First-principles data

PBE+D3(BJ) predicts that HfV4S5Se5 (P3m1) (at 2 GPa) has a calculated E_g of 0.0 eV.
PBEsol predicts that O4 S1 Zn1 (F-43m, no. 216) (at 3 GPa) (remark: without LO-TO splitting) has a top zone-centre optical mode of 1174 1/cm.
PBE0@PBE gives Li8 O1 S3 (Pm-3m, no. 221) (+2.25% biaxial strain in the (001) plane) a calculated E_g of 4.6 eV.
PBEsol predicts that Co1 F6 K2 Ni1 (P4/mmm, no. 123) (remark: doubtful: a missing or small moment may come from starting with too little spin, or none) has a mean atomic volume of 12 A^3/atom.
revPBE gives Al1 Ga4 In1 N6 (P3m1, no. 156) (-2% uniaxial strain along [0001]) an average electron effective mass of 0.18 m_0.
PBEsol predicts that Al8 B1 C5 (R-3m, no. 166) (-0.8% uniaxial strain along [0001]) has an average transverse strain of 0.143 %.
PBE predicts that a 2D sheet of Pb1 S2 Se2 Ta1 (remark: doubtful: it includes the strain energy of another functional's geometry) has a formation energy of -0.5 eV per atom.
PBE gives a sheet of Ge2SSe (+1.5% biaxial strain in its plane) an ionisation energy of 4.9 eV.
PBEsol predicts that a 2D sheet of Ga1 Te1 (+0.75% biaxial strain in its plane) has an EA of 3.8 eV.
PBEsol predicts that Li4 O8 Se1 Te1 (Amm2, no. 38) (-1.5% biaxial strain in the (001) plane) has a calculated min. direct gap of 2.454 eV.
PBE gives Co4 Fe1 (I4/mmm, no. 139) (-1% uniaxial strain along [100]) a mean density of states in a window of roughly ±0.2 eV centred on E_F of 0.928 states/eV per atom, a spin polarisation near the Fermi level of -58.33 % and a maximum site-projected spin moment of 2.458 Bohr magnetons.
LDA predicts that Pd1 Re1 Te4 (P-3m1, no. 164) has a mean density of states in a window of roughly ±0.2 eV centred on E_F of 0.900 states/eV per atom.
PBE gives Ba2 Ca1 Hf3 O9 (P4/mmm, no. 123) a mean atomic volume of 14 A^3/atom.
PBEsol predicts that ordered Si1.5Ge0.5C (P3m1, no. 156) (at 6 GPa) has a mean density of states in a window of roughly ±0.4 eV centred on E_F of 0.180 states/eV per atom.
r²SCAN+rVV10 gives Hf1 Se4 Sn1 (P4/mmm, no. 123) a mean density of states in a window of roughly ±0.2 eV centred on E_F of 0.557 states/eV per atom.
PBEsol gives paraelectric LiNbO3 (remark: doubtful: it includes the strain energy of another functional's geometry) a formation energy of -2.6 eV per atom. As measured, LiNbO3 (hexagonal, R3c) has a formation enthalpy of -2.8299 eV/atom (298 K).
PBE+D3(BJ) gives Mo4Se3S5 (Cm) (-2.4% biaxial strain in the (100) plane) a calculated E_g of 0.8 eV.
r2SCAN gives Li1 Mn1 O2 (Pmmn, no. 59) a net magnetization of 0.0 Bohr magnetons per atom.
PBE gives rock salt ZrN a mean atomic volume of 12 A^3/atom. In experiments on it, the volume is 11.99 Å³/atom (diffraction).
SevenNet-l3i5 (machine-learned potential) predicts that BiGaO3 (Imma) has a formation energy of -1.5 eV per atom.
PET-MAD-S 1.6 (machine-learned potential) predicts that As2 Ga1 Tl1 (P4/mmm, no. 123) has a lowest zone-centre optic mode frequency (negative when imaginary) of -29.03 1/cm.
MACE-MPA-0 (machine-learned potential) gives Li2CdMn3O8 (R-3m) (+1.5% biaxial strain in the (11-20) plane) a mean atomic volume of 12 A^3/atom.
SevenNet-0 (machine-learned potential) gives Sn3Ge4C (P3m1) (-1.5% biaxial strain in the (10-10) plane) an E_strained − E_unstrained of 1.850 meV per atom and a mean in-plane stress σ_∥ (positive = tensile) of -0.939 GPa.
PBE gives Zn2SSe (P-4m2) (remark: without LO-TO splitting) a top zone-centre optical mode of 271 1/cm.
PBEsol gives Co1 Pd1 (R-3m, no. 166) (-1% uniaxial strain along [0001]) a mean atomic volume of 13 A^3/atom.
MS2 predicts that zinc blende Si0.5Sn0.5 (remark: doubtful: it includes the strain energy of another functional's geometry) has an E − E(P3m1) of 4.55 meV per atom.
PBE+D4 predicts that Cl2 Cu1 (Fm-3m, no. 225) has a mean atomic volume of 19 A^3/atom. Experiment gives Cl2 Cu1 (C2/m) a volume of 21.92 Å³/atom (diffraction).
MACE-MPA-0 (machine-learned potential) gives ordered Hf0.5Zr0.25Ti0.25O2 (Pm, no. 6) (-1.5% biaxial strain in the (001) plane) an E_strained − E_unstrained of 2.560 meV per atom and a mean in-plane stress σ_∥ (positive = tensile) of -2.425 GPa.
revTPSS predicts that ordered Ga0.5Al0.5P (R3m, no. 160) has a mean atomic volume of 20 A^3/atom.
PBEsol predicts that Mg6ZnO7 (C2/m) (+0.5% biaxial strain in the (100) plane) has a mean atomic volume of 9 A^3/atom.
PBE+U gives Au1 Gd2 Si3 (Fmmm, no. 69) a lattice parameter along the a axis of 8.224 Å, a b-axis length of 8.370 Å and a lattice constant c of 14.25 Å.
PET-OMat-S+D3(BJ) (machine-learned potential) gives In5GaTe2Se4 (P3m1) a mean atomic volume of 30 A^3/atom.